| Crystal | Symmetry | Case | experiment | Functional | Volume [Å³ per atom] |
|---|---|---|---|---|---|
| Nb3Mo3RuCu | Pmm2 | - | - | DFT (PBEsol) | 15.5 |
| Th$_{2}$N$_{2}$ClF | R3m | - | - | DFT (r2SCAN) | 18.9 |
| WOCl$_{4}$ | I4 | - | volume = 23.94 Å³/atom (diffraction) | rVV10 | 23.1 |
| Li$_{3}$VS$_{3}$Se | R3m | - | - | vdW-DF3-opt1 | 25.4 |
| MoP | P$\bar{6}$m2 | under uniaxial strain of +2.4% in the [1$\bar{1}$00] direction | unstrained MoP (P-6m2): volume = 14.35 Å³/atom (diffraction) | OFR2 | 14.5 |
| CoBi$_{2}$O$_{6}$ | P$\bar{3}$1m | - | - | DFT (r2SCAN) | 12.6 |
| RbGeO$_{6}$I | P312 | - | - | hybrid DFT (HSE06) | 15.7 |
| Ga | Cmcm | at 6 GPa | Ga (Cmcm) at ambient pressure: volume = 18.68 Å³/atom (257 K, diffraction) | hybrid DFT (HSE06) | 17.0 |
| HfO2 | P42/nmc | at 5 GPa | HfO2 (P21/c) at ambient pressure: volume = 11.53 Å³/atom (diffraction) | PET-OMAD-S (machine-learned potential) | 10.6 |
| PdAu$_{3}$Zn$_{4}$ | P4/mmm | - | - | DFT (PBEsol) | 14.9 |
| LiZn$_{2}$GaS$_{4}$ | I$\bar{4}$2m | at 5 GPa | - | DFT (r2SCAN) | 18.4 |
| In$_{2}$Al$_{2}$GaSb$_{4}$As | Imm2 | - | - | DFT (PBEsol) | 29.8 |
| NiPdAgIn | Pmmm | - | - | MACE-MPA-0 (machine-learned potential) | 16.1 |
| In$_{3}$GaAlSb$_{5}$ | R3m | - | - | DFT (r2SCAN) | 32.8 |
| LaRhTe | F-43m | - | - | OFR2 | 24.8 |
| AgCu2AsS4 | I-42m | - | - | DFT (r2SCAN) | 19.4 |
| RhPt | Pm$\bar{3}$m | - | - | DFT-LDA | 14.3 |
| CsGaSe$_{2}$ | C2/c | - | - | DFT (r2SCAN) | 35.0 |
| Mg5ScPd3Zn3 | Imm2 | - | - | DFT (PBEsol) | 16.5 |
| InGa3AlSb5 | R3m | - | - | HISS | 29.6 |
| zinc-blende CdS | - | - | volume = 24.81 Å³/atom (diffraction) | DFT (PBEsol) | 24.8 |
| Nb$_{3}$In | P4/mmm | - | Nb3In (Pm-3n): volume = 18.64 Å³/atom (diffraction) | vdW-DF3-opt1 | 18.5 |
| Pb$_{3}$SeTe$_{2}$ | P$\bar{3}$m1 | - | - | PET-MAD-S 1.6 (machine-learned potential) | 33.3 |
| NiFe | C2/m | - | NiFe (P4/mmm): volume = 11.49 Å³/atom (diffraction) | DFT (r2SCAN) | 11.2 |